First-principles data

formula & space group & system & measured & method & remark & result \\
\hline
graphite (C) & P63/mmc & - & bulk modulus 35.8 GPa (graphite, AB stacked, derived from measured elastic constants) & LDA & - & bulk modulus B 164 GPa \\
B2 CoAl & Pm-3m & in the CoFe lattice & - & SCAN & - & near-Fermi-level density of states (DOS, window half-width ≈ 0.2 eV) 0.387 states/eV per atom; spin polarization near E_F 63.67 %; maximum local spin moment 0.204 Bohr magnetons \\
HgZnS2 & P3m1 & - & - & LDA & without LO-TO splitting & highest Γ-point phonon frequency 338 cm⁻¹ \\
moschelite (HgI) & - & at a pressure of 3 GPa & HgI (I4/mmm) at ambient pressure: volume 35.39 Å³/atom (diffraction) & rev-vdW-DF2 & - & V/N 31.7 Å^3/atom \\
S1 Sb2 Zn4 & P4/mmm & - & - & WC & - & calculated bandgap 0.00 eV \\
cadmium indium gallium oxide (Cd2InGaO5) & P63/mmc & (10-10) plane strained biaxially by +0.8% & - & MACE-MPA-0 (machine-learned potential) & - & V/N 14.2 Å^3/atom \\
As1 Nb8 P7 & C2 & under uniaxial strain of +1% in the [100] direction & - & MACE-MPA-0 (machine-learned potential) & - & V/N 15.9 Å^3/atom \\
Fe-Co-Ni compound Fe3Co3Ni4 & P4mm & - & - & PBE & - & density 8.625 g/cm3; mean nearest-neighbour distance 2.486 Å; unit-cell edge length a 2.496 Å; cell parameter along the c axis 17.90 Å; average distance from the Fe site to its 12 nearest neighbors 2.520 Å \\
GaAl3Sb2As2 & Pm & +1% uniaxial strain along [010] & - & r2SCAN & - & strain energy 0.785 meV atom⁻¹; uniaxial stress (tension positive) 0.976 GPa \\
nickel oxide (NiO) & - & free-standing 2D crystal & - & LDA & - & unit-cell edge length a 3.638 Å; mean nearest-neighbour distance 1.850 Å; thickness between the outermost atoms 0.672 Å \\
In2 S1 Se1 & P-6m2 & - & - & SevenNet-l3i5+D3(BJ) (machine-learned potential) & - & elastic tensor component C44 7.57 GPa \\
yttrium aluminum oxide (YAlO3) & Imma & +2% equibiaxial strain in (001), other strain components zero & - & PBEsol & - & hole effective mass (harmonic mean over directions) 1.064 m_e; strain energy 10.21 meV atom⁻¹; mean in-plane stress σ_∥ (positive = tensile) 7.931 GPa \\
hafnium zirconium selenide (Hf2Zr3Se10) & C2/m & - & - & PBE & - & minimum first-shell coordination distance d_min of Hf 2.660 Å; longest Hf–neighbour distance in the first coordination sphere 2.939 Å \\
S4 Se2 Zr3 & P-1 & - & - & r2SCAN+D3(BJ) & - & ΔH_f -1.77 eV/atom \\
strontium titanium oxide (SrTiO3) & P4mm & - & SrTiO3 (Pm-3m): volume 11.85 Å³/atom (diffraction) & PBE & - & V/N 12.3 Å^3/atom \\
lead zirconium niobium oxide (Pb3ZrNb2O9) & Pm & - & - & MACE-MPA-0 (machine-learned potential) & - & lowest zone-center optical phonon frequency (negative if imaginary) 23.84 cm⁻¹ \\
lead zirconium tin oxide (Pb2ZrSnO6) & Cm & +2.4% equibiaxial strain in (001), other strain components zero & - & PBEsol & - & mean nearest-neighbour distance 2.120 Å; minimum first-shell coordination distance d_min of O 2.010 Å; longest O–neighbour distance in the first coordination sphere 2.277 Å \\
Al5 As4 P1 & Cm & - & - & PBEsol & - & ΔH_f -0.46 eV/atom \\
cesium lithium tantalum oxide (CsLiTa2O6) & Pmm2 & - & - & PBE & doubtful & m_e* 0.64 m_e \\
cobalt iron oxide (CoFe2O4) & Fd-3m & at a pressure of 5 GPa & - & revTPSS & - & near-Fermi-level density of states (DOS, window half-width ≈ 0.4 eV) 0.569 states/eV per atom; spin polarization near E_F -96.85 %; maximum local spin moment 2.357 Bohr magnetons \\
Sb2 Te3 & R-3m & (0001) plane strained biaxially by +0.5% & unstrained Sb2 Te3 (R-3m): band gap 0.3 eV (300 K) & r2SCAN+D3(BJ) & - & calculated bandgap 0.00 eV \\
zirconium iron germanide (Zr2Fe3Ge) & P63/mmc & -3.6% equibiaxial strain in (0001), other strain components zero & - & LDA & - & magnetization M 0.54 μB per atom \\
cadmium zinc mercury telluride (Cd4ZnHgTe6) & Pm & under uniaxial strain of +1.5% in the [010] direction & - & PET-OMat-S (machine-learned potential) & - & V/N 35.4 Å^3/atom \\
lithium tantalum niobium oxide (Li2TaNbO6) & P4/m & - & - & PBEsol & without LO-TO splitting & highest Γ-point phonon frequency 877 cm⁻¹ \\
h-BaTiO3 & - & - & BaTiO3 (P4mm): smallest direct gap 3.05 eV (298 K, optical absorption) & HSEsol & - & calculated direct gap E_g,dir 3.283 eV \\
lead oxide (PbO) & - & free-standing 2D crystal, uniaxial ΔL/L_0 = +1.2% along the in-plane direction orthogonal to a shortest lattice vector & - & HSE03 & - & calculated direct gap E_g,dir 3.518 eV \\
Ge1 O8 Si3 & C2 & (001) plane strained biaxially by +1.6% & - & LDA & - & calculated bandgap 4.80 eV \\
Pb2ZrTiO6 & P4/mmm & - & - & PBE & - & calculated direct gap E_g,dir 1.710 eV \\
PbBi2SnO6 & R3 & - & - & HSE06@PBE & - & calculated direct gap E_g,dir 3.356 eV \\
TaSnPtS6 & P3m1 & - & - & rev-vdW-DF2 & - & calculated bandgap 0.00 eV \\
S5 Se3 Sn4 & Cm & - & - & PBE+D3(BJ) & doubtful & hole effective mass (harmonic mean over directions) 1.054 m_e \\
Fe-Co-Ni compound Fe2CoNi & Fm-3m & - & - & SevenNet-l3i5 (machine-learned potential) & - & bulk modulus B 213 GPa \\